Simulation summary

MgGe2ZrO5 (space group P3m1) by rSCAN → computed E_gap 1.3 eV
Fe2OSe (space group R-3m) by PBE+U → magnetic moment per atom 1.8 μB/atom
ordered Ta₀.₅Nb₀.₅WCN (space group Pmm2, No. 25) by DFT-PBE → N(E) within ~0.2 eV of E_F 0.137 states/eV per atom
PbBr₂, 2D sheet by DFT-PBE → lattice parameter a 4.481 Å, average distance from each atom to its closest neighbor 3.078 Å, distance between the outermost atomic planes 3.334 Å
PbTiO₃ (space group Pm3̄m, No. 221), with the lattice vectors of PbHfO₃ by DFT-PBE → Voigt-Reuss-Hill Poisson ratio ν_VRH 0.240, longitudinal sound speed in the polycrystalline material 4.777 km/s, S-wave velocity of the polycrystalline material 2.793 km/s, elastic-constant Debye temperature T_D 379.6 K; vs observed: unstrained PbTiO3 (phase not stated): Poisson's ratio 0.2 (approximate, ceramic with PbTiO3 main phase); unstrained PbTiO3 (P4mm): Debye temperature 337 K (polycrystal, calorimetric, specific heat)
FeCoNi₂ (space group Cm, No. 8), +3% biaxial (001) strain at constant perpendicular cell length by MACE-MPA-0 (machine-learned potential) → strain-induced change in total energy 24.86 meV/atom, mean in-plane normal stress in the tension-positive convention 10.99 GPa
C14 Laves phase NbFe₂, [0001]–[11̄00] shear strain: +0.75% by DFT-PBEsol → N(E) within ~0.4 eV of E_F 1.405 states/eV per atom, spin polarisation of the electronic states near the Fermi level -5.72 %, largest on-site spin moment 1.356 μ_B
SrCaHfMnO₆ (space group Pmmm, No. 47), with the lattice vectors of SrCaTiMnO₆ by DFT-PBEsol → average distance from each atom to its closest neighbor 2.017 Å, mean distance between the hafnium site and the 6 closest atoms 1.961 Å
ordered W₀.₅Mo₀.₅SiC₂ (space group P3m1, No. 156), ordered P3m1 structure with 30% unlike-atom pairs by WC (remark: doubtful: it includes the strain energy of another functional's geometry) → ΔH_f 0.2 eV/atom
ordered Cd₀.₅Zn₀.₅Cl₂ (space group I4̄, No. 82) by DFT-PBE → mean atomic volume 31 Å³ per atom
rock-salt NaBr (space group Fm-3m) by PBEsol+D3(BJ) → mean atomic volume 25 Å³ per atom; vs observed: volume 26.65 Å³/atom (305 K, diffraction)
TaVSe₅ (space group Pmn2₁, No. 31) by DFT-PBE → ΔH_f -0.4 eV/atom
PtIr₂NiSi₄ (space group Pm, No. 6) by DFT-r2SCAN → mean atomic volume 14 Å³ per atom
cubic perovskite BaZrO₃ by SevenNet-l3i5 (machine-learned potential) → bulk modulus K 149 GPa
moissanite-6H (SiC), +2% biaxial strain parallel to (0001) by GFN1-xTB (tight binding) → average electron effective mass 0.62 m_0; vs observed: unstrained SiC (6H, P63mc): electron mass 0.69 m_e
TaNbO₅ (space group I4mm, No. 107) by DFT-PBE → mean atomic volume 19 Å³ per atom